DFT results

rock-salt InN [Fm-3m] by PBEsol => speed of sound (longitudinal, polycrystalline) 6.137 km/s, isotropic aggregate V<sub>S</sub> 3.515 km/s, Debye temperature derived from elastic moduli 500.9 K [experiment: InN (P63mc): Debye temperature = 660 K (298 K)]
bcc W by SevenNet-l3i5 (machine-learned potential) => speed of sound (longitudinal, polycrystalline) 4.846 km/s, isotropic aggregate V<sub>S</sub> 2.192 km/s, Debye temperature derived from elastic moduli 290.8 K [experiment: longitudinal speed of sound = 5.2 km/s (298 K), transverse speed of sound = 2.89 km/s (ultrasonic), Debye temperature = 383 K (compiled low-temperature limit)]
cubic perovskite SrZrO<sub>3</sub> by SevenNet-l3i5 (machine-learned potential) => speed of sound (longitudinal, polycrystalline) 7.263 km/s, isotropic aggregate V<sub>S</sub> 4.107 km/s, Debye temperature derived from elastic moduli 554.1 K
cubic TiPtSi [F-43m] by PET-OMat-S+D3(BJ) (machine-learned potential) => speed of sound (longitudinal, polycrystalline) 5.454 km/s, isotropic aggregate V<sub>S</sub> 2.856 km/s, Debye temperature derived from elastic moduli 373.4 K
cubic MgCdAl<sub>4</sub>O<sub>8</sub> [F-43m] by MACE-MPA-0 (machine-learned potential) => speed of sound (longitudinal, polycrystalline) 7.992 km/s, isotropic aggregate V<sub>S</sub> 4.161 km/s, Debye temperature derived from elastic moduli 637.3 K
L12 MnZn<sub>3</sub>, lattice fixed to that of VZn<sub>3</sub> by SevenNet-l3i5 (machine-learned potential) => speed of sound (longitudinal, polycrystalline) 4.187 km/s, isotropic aggregate V<sub>S</sub> 1.811 km/s, Debye temperature derived from elastic moduli 252.3 K
CaSrTi2O6 [Fm-3m] by rigid-ion Morse (force field) => speed of sound (longitudinal, polycrystalline) 8.245 km/s, isotropic aggregate V<sub>S</sub> 4.718 km/s, Debye temperature derived from elastic moduli 686.5 K
Ba2LuNbO6 [Fm-3m] by PET-OMat-S (machine-learned potential) => speed of sound (longitudinal, polycrystalline) 6.017 km/s, isotropic aggregate V<sub>S</sub> 3.500 km/s, Debye temperature derived from elastic moduli 467.4 K
cubic Li<sub>6</sub>CdCl<sub>8</sub> [Fm-3m] by MACE-MPA-0 (machine-learned potential) => speed of sound (longitudinal, polycrystalline) 4.686 km/s, isotropic aggregate V<sub>S</sub> 2.653 km/s, Debye temperature derived from elastic moduli 328.6 K
cubic FeMo<sub>7</sub> [Im-3m] by EAM (force field) => speed of sound (longitudinal, polycrystalline) 6.254 km/s, isotropic aggregate V<sub>S</sub> 3.419 km/s, Debye temperature derived from elastic moduli 458.3 K
Ta3SiC4 [P-43m] by PET-OMat-S (machine-learned potential) => speed of sound (longitudinal, polycrystalline) 5.318 km/s, isotropic aggregate V<sub>S</sub> 2.403 km/s, Debye temperature derived from elastic moduli 340.4 K
Cu3Au-type PdAu<sub>3</sub> by MACE-MPA-0 (machine-learned potential) => speed of sound (longitudinal, polycrystalline) 3.332 km/s, isotropic aggregate V<sub>S</sub> 1.412 km/s, Debye temperature derived from elastic moduli 183.6 K
L12 Ni<sub>3</sub>Al by MACE-MPA-0 (machine-learned potential) => speed of sound (longitudinal, polycrystalline) 5.910 km/s, isotropic aggregate V<sub>S</sub> 3.174 km/s, Debye temperature derived from elastic moduli 470.4 K [experiment: Debye temperature = 467 K (Cu3Au type, calorimetric, from fit over 10 to 15 K, heat capacity)]
antifluorite Mg2Sn [Fm-3m] by AM05 => speed of sound (longitudinal, polycrystalline) 4.839 km/s, isotropic aggregate V<sub>S</sub> 2.878 km/s, Debye temperature derived from elastic moduli 320.7 K [experiment: Debye temperature = 240 K]
6H-SiC, initial space group P63mc, form 2 by vdW-DF-cx => speed of sound (longitudinal, polycrystalline) 12.20 km/s, isotropic aggregate V<sub>S</sub> 7.726 km/s, Debye temperature derived from elastic moduli 1153 K [experiment: longitudinal speed of sound = 13300 m/s (6H, 300 K, ultrasonic resonance), Debye temperature = 1200 K (6H, 300 K); SiC (phase not stated): transverse speed of sound = 7.43 km/s (ultrasonic)]
rock salt SnS [Fm-3m] by AM05 => speed of sound (longitudinal, polycrystalline) 4.462 km/s, isotropic aggregate V<sub>S</sub> 2.524 km/s, Debye temperature derived from elastic moduli 290.9 K [experiment: SnS (Pnma): longitudinal speed of sound = 3715 m/s (ultrasonic pulse echo), transverse speed of sound = 1701 m/s (ultrasonic pulse echo), Debye temperature = 190 K (effective lattice temperature seen by Sn, high-temperature region, 119Sn Mössbauer recoil-free fraction)]
monoclinic InAl<sub>2</sub>AsSb<sub>2</sub> [Cm] by LDA => speed of sound (longitudinal, polycrystalline) 4.513 km/s, isotropic aggregate V<sub>S</sub> 2.529 km/s, Debye temperature derived from elastic moduli 276.6 K
SnSi2N4 [Imma] by GFN1-xTB (tight binding) => speed of sound (longitudinal, polycrystalline) 8.682 km/s, isotropic aggregate V<sub>S</sub> 5.303 km/s, Debye temperature derived from elastic moduli 818.8 K
cubic Cs<sub>2</sub>NaAlF<sub>6</sub> [Fm-3m] by CHGNet 0.3.0 (machine-learned potential) => speed of sound (longitudinal, polycrystalline) 3.828 km/s, isotropic aggregate V<sub>S</sub> 1.818 km/s, Debye temperature derived from elastic moduli 238.6 K
cubic Co [Fm-3m] by SevenNet-l3i5 (machine-learned potential) => speed of sound (longitudinal, polycrystalline) 4.530 km/s, isotropic aggregate V<sub>S</sub> 2.654 km/s, Debye temperature derived from elastic moduli 394.7 K [experiment: Debye temperature = 410 K (cubic); Co (P63/mmc): longitudinal speed of sound = 5.73 km/s (polycrystal), transverse speed of sound = 3000 m/s]
zinc blende HgSe [F-43m] by PBEsol => speed of sound (longitudinal, polycrystalline) 2.966 km/s, isotropic aggregate V<sub>S</sub> 1.331 km/s, Debye temperature derived from elastic moduli 145.4 K [experiment: Debye temperature = 151 K (from elastic constants, 10 MHz pulse-echo elastic constants)]
cubic SrHfS<sub>3</sub> [Pm-3m] by MACE-MPA-0 (machine-learned potential) => speed of sound (longitudinal, polycrystalline) 5.028 km/s, isotropic aggregate V<sub>S</sub> 2.764 km/s, Debye temperature derived from elastic moduli 315.9 K
cubic Sc<sub>3</sub>GaC [Pm-3m], lattice fixed to that of Sc<sub>3</sub>SnC by PBEsol => speed of sound (longitudinal, polycrystalline) 7.232 km/s, isotropic aggregate V<sub>S</sub> 4.612 km/s, Debye temperature derived from elastic moduli 576.1 K
cubic RhAl [Pm-3m], lattice fixed to that of RhIn by MACE-MPA-0 (machine-learned potential) => speed of sound (longitudinal, polycrystalline) 3.752 km/s, isotropic aggregate V<sub>S</sub> 2.159 km/s, Debye temperature derived from elastic moduli 277.8 K